DFT results

AgTiO(AsO4) (C2/c)
functional: r2SCAN meta-GGA
average volume per atom: 12.3 Å^3/atom

NbMnAl2 intermetallic (P4/mmm, #123)
functional: r2SCAN meta-GGA
average volume per atom: 15.3 Å^3/atom

Ba2NF (R3m, #160)
functional: r2SCAN meta-GGA
average volume per atom: 22.7 Å^3/atom

Hf2Ta2Ru intermetallic (I4/mmm, #139)
functional: r2SCAN meta-GGA
average volume per atom: 18.3 Å^3/atom

Ba2MgIn4Al3 intermetallic (P-4m2, #115)
functional: r2SCAN meta-GGA
average volume per atom: 27.2 Å^3/atom

Ta8Nb2Au intermetallic (C2/m, #12)
functional: r2SCAN meta-GGA
average volume per atom: 17.9 Å^3/atom

W2CuAl5 intermetallic (P4/mmm, #123)
functional: r2SCAN meta-GGA
average volume per atom: 14.5 Å^3/atom

FrPbCO3F (P-6m2, #187)
functional: r2SCAN meta-GGA
average volume per atom: 18.6 Å^3/atom

MgFe5 intermetallic (F-43m, #216)
functional: r2SCAN meta-GGA
average volume per atom: 13.2 Å^3/atom

SrPtSb (I41md)
functional: r2SCAN+rVV10
average volume per atom: 26.4 Å^3/atom

Cs2K2HgBi2 intermetallic (R-3m, #166)
functional: r2SCAN+rVV10
average volume per atom: 51.0 Å^3/atom

K4Ce3ThS8 (R-3m)
functional: r2SCAN+rVV10
average volume per atom: 27.7 Å^3/atom

Ti6IrHg (Pm-3)
functional: r2SCAN meta-GGA
average volume per atom: 16.4 Å^3/atom

C7H19Cl2CuN3 (P-1, #2)
functional: r2SCAN+rVV10
average volume per atom: 8.6 Å^3/atom

potassium silver cobalt bromide KAgCoBr4 (I-4, #82)
functional: r2SCAN+U+rVV10
average volume per atom: 31.6 Å^3/atom

Cs3Cu2MnBr8 (P-3m1)
functional: r2SCAN+U+rVV10
average volume per atom: 33.4 Å^3/atom

AuGaSn (F-43m)
functional: r2SCAN meta-GGA
average volume per atom: 22.1 Å^3/atom

calcium bismuth selenide CaBi3Se6 (P2_1/m, #11)
functional: r2SCAN+rVV10
average volume per atom: 28.4 Å^3/atom

calcium iridium boride CaIrB (P-6m2, #187)
functional: r2SCAN meta-GGA
average volume per atom: 16.8 Å^3/atom

SnHgGeO5 (C2/c, #15)
functional: r2SCAN meta-GGA
average volume per atom: 13.4 Å^3/atom

ordered Na1.5Li0.5SnO3 (C2/m, #12)
functional: r2SCAN meta-GGA
average volume per atom: 11.6 Å^3/atom

scandium platinum boride Sc2PtB6 (Pbam, #55)
functional: r2SCAN meta-GGA
average volume per atom: 9.8 Å^3/atom

strontium zinc bismuth nitride Sr2ZnBiN (P4/mmm, #123)
functional: r2SCAN meta-GGA
average volume per atom: 24.2 Å^3/atom

yttrium scandium fluoride YScF6 (Fm-3m, #225)
functional: r2SCAN meta-GGA
average volume per atom: 18.4 Å^3/atom

C12H12O4 (C2/m, #12)
functional: r2SCAN+rVV10
average volume per atom: 8.6 Å^3/atom
lab value: volume 9.20 Å³/atom (293 K, diffraction)

H3OBF4 (P-1, #2)
functional: r2SCAN+rVV10
average volume per atom: 8.6 Å^3/atom
lab value: volume 9.84 Å³/atom (diffraction)

Ti2Nb6Sn intermetallic (C2/m, #12)
functional: r2SCAN meta-GGA
average volume per atom: 18.2 Å^3/atom

scandium indium aluminum carbide Sc2InAlC (P4/mmm, #123)
functional: r2SCAN meta-GGA
average volume per atom: 17.0 Å^3/atom

Ti2Pd2GaSb (I-42d)
functional: r2SCAN meta-GGA
average volume per atom: 18.6 Å^3/atom

TlYGeCl6 (P312)
functional: r2SCAN+rVV10
average volume per atom: 30.4 Å^3/atom

cesium neodymium promethium telluride Cs3NdPm2Te6 (C2/m, #12)
functional: r2SCAN+rVV10
average volume per atom: 40.8 Å^3/atom

La2Cu4InSn3 intermetallic (P-4m2, #115)
functional: r2SCAN meta-GGA
average volume per atom: 21.4 Å^3/atom